Computed values

Experiment gives unstrained SiO2 (β-cristobalite, Fd-3m) a density of 2.2 g/cm³ (high-temperature form). At the DFT (PBE) level, SiO2 (Fd-3m) (+1.2% uniaxial strain along [001]) shows a density of 1.915 g/cm³, a mean distance to the nearest neighbour of 1.617 Å, a shortest distance from O to its first shell of neighbours of 1.617 Å, a longest distance from O to its first shell of neighbours of 1.617 Å and a mean transverse strain of -0.490 %.
According to PET-OMAD-S (machine-learned potential), Sc4AlInN6 (C2/m) (+0.5% uniaxial strain along [010]) has a volume of 11.0 Å³/atom.
At the PW91 level, TlInSSe (P4/mmm) (+1.2% isotropic strain within the (100) plane) shows a volume of 26.4 Å³/atom.
According to DFT (PBE), NaLiTaNbSe6 (R3) has a density of 5.434 g/cm³, a mean distance to the nearest neighbour of 2.521 Å, a lattice constant a of 6.840 Å, a lattice constant c of 17.60 Å and a mean distance from the Se site to its first shell of neighbours of 2.681 Å.
According to r2SCAN meta-GGA, Ti2CN (P4/mmm) (under uniaxial strain of +1.6% in the [100] direction) has a volume of 9.9 Å³/atom.
According to DFT (PBEsol), HfZr3O8 (Pm) (remark: doubtful) has a mean electron mass of 1.76 m_e.
According to HSE03, Mg2Zn4Se3Te3 (P3m1) has a calculated smallest direct gap of 1.501 eV.
At the MACE-MPA-0+D3(BJ) (machine-learned potential) level, CdAl2SnO6 (P-3m1) (+1.5% isotropic strain within the (0001) plane) shows a lowest optical phonon at the zone centre (negative if imaginary) of 69.66 cm⁻¹.
In experiments on MgS (Fm-3m), the volume is 17.61 Å³/atom (diffraction). At the DFT (PBEsol) level, wurtzite MgS (P6_3mc) (input geometry: Cmc2_1, No. 36) shows a volume of 22.5 Å³/atom.
At the DFT (PBEsol) level, a sheet of GeSe shows a mean in-plane Young's modulus of the sheet of 44.23 N/m.
According to DFT (PBEsol), TaNbMoSi6 (P2) (+1% uniaxial strain along [001]) has a volume of 14.1 Å³/atom.
At the DFT (PBEsol) level, Ba2Si3Ge (C2) shows a volume of 25.5 Å³/atom.
At the PET-OMAD-S (machine-learned potential) level, Sn2HfGeAs4 (Cm) shows an energy of formation of 0.05 eV/atom.
As measured, Y2O3 (C) has a formation enthalpy of -1905.3 kJ/mol (298 K). At the DFT-LDA level, Y2O3 (P42/mcm) shows an energy of formation of -3.60 eV/atom.
At the DFT-LDA level, CsBiF4 (R-3m) (pressure: 3 GPa) shows a volume of 17.6 Å³/atom.
At the GLLB-SC level, MgV2O6 (C2/m) shows a hole mass (harmonic mean over directions) of 3.120 m_e.
At the r2SCAN meta-GGA level, Pd6GeSi2 (P-6) shows a density of states within about 0.2 eV of the Fermi level of 0.222 states/eV per atom.
Measurements on ZrTe2 (P-3m1) find a formation enthalpy of -294.1 kJ/mol (powder, 298.15 K, fluorine combustion calorimetry). At the SevenNet-0 (machine-learned potential) level, ZrTe2 (Pa-3) (remark: doubtful: it includes the strain energy of another functional's geometry) shows an energy of formation of -0.69 eV/atom.
In experiments on Sr2ZnWO6 (P21/c), a = 5.632 Å (powder XRD, on the paper's own axes). According to DFT (PBE), double perovskite Sr2ZnWO6 (P2_1/c) (-0.75% isotropic strain within the (001) plane) has a lattice constant a of 5.634 Å, a lattice constant b of 5.635 Å, a lattice constant c of 9.846 Å, a density of 6.740 g/cm³, a mean distance to the nearest neighbour of 2.072 Å and a shortest distance from W to its first shell of neighbours of 1.933 Å.
At the DFT (PBE) level, ordered AuCl0.6Br0.4 (Immm) shows a density of states within about 0.2 eV of the Fermi level of 0.199 states/eV per atom.
According to DFT (PBEsol), InGaO3 (R-3) (+1.2% isotropic strain within the (0001) plane) has a strain normal to the (0001) plane of -1.038 %.
According to DFT-LDA, ScGeBi3Se7 (P3m1) has a calculated smallest direct gap of 0.594 eV.
According to DFT (PBEsol), Mg2HgZnS4 (Cm) has a density of 4.457 g/cm³, a mean distance to the nearest neighbour of 2.390 Å, a lattice constant a of 25.33 Å, a lattice constant b of 3.765 Å, a lattice constant c of 6.926 Å and a β of the conventional cell of 92.17 °.
According to PBE0@PBE, Zr2As3PS12 (Pm) has a calculated band gap of 2.59 eV.